Within r²SCAN, Cu5Co3O8 (R-3m) is found to have a volume per atom of 10.0 Å^3/atom.
TlBaCl3 (Pnma) was studied in GGA-PBE, where its total magnetic moment per atom equals 0.00 Bohr magnetons per atom.
Within GGA-PBE, CsCuZrS3 (Cmcm) is found to have a ρ_calc of 4.34 g cm⁻³, an energy relative to competing phases of -78 meV per atom and a cohesive energy (E_coh) of 4.57 eV per atom.
Within r²SCAN, Ba2B5O9Cl (C2) is found to have a volume per atom of 12.9 Å^3/atom. When Ba2B5O9Cl (Pnn2) is measured, the volume is 13.24 Å³/atom (293 K, diffraction).